Calculated properties

[PBE] Na4 O3 Sn1 in Cc: volume = 17.6 Å³/atom
[r2SCAN+rVV10] Cl1 Gd1 H2 in R3̄m: volume = 14.8 Å³/atom
[r2SCAN] Rb3Pt4In3 in Cmmm: volume = 28.4 Å³/atom
[r2SCAN] Ca1 Fe1 Si1 in P4/nmm: volume = 19.2 Å³/atom
[r2SCAN] Bi9 O8 Te3 in C2/m: volume = 20.7 Å³/atom
[r2SCAN] Cs1 H2 Na1 in P4/nmm: volume = 22.5 Å³/atom
[r2SCAN+rVV10] Br6 Li2 Te1 in P3̄1m: volume = 27.3 Å³/atom
[r2SCAN] Ag3 O4 P1 in C2: volume = 13.9 Å³/atom; vs lab value: Ag3 O4 P1 (P-43n): volume = 13.68 Å³/atom (diffraction)
[r2SCAN] Ga2 Ti1 Zn1 in P4₂/mmc: volume = 14.8 Å³/atom
[PBE] Ce2 Co6 Lu1 in P3̄m1, non-spin-polarized: volume = 14.6 Å³/atom
[r2SCAN+rVV10] Cl3 Cu3 I3 Mo1 in R3̄: volume = 27.8 Å³/atom
[r2SCAN] Co1 Li2 O2 in P3̄m1: volume = 8.5 Å³/atom
[HSE06] cubic antiperovskite Li₃OCl: volume = 11.4 Å³/atom
[r2SCAN] V2MoB4 in Immm: volume = 8.8 Å³/atom
[r2SCAN+U] Cs3CoO4 in C2/m: volume = 24.0 Å³/atom
[PBE] YNbB4 in Cmmm: volume = 11.0 Å³/atom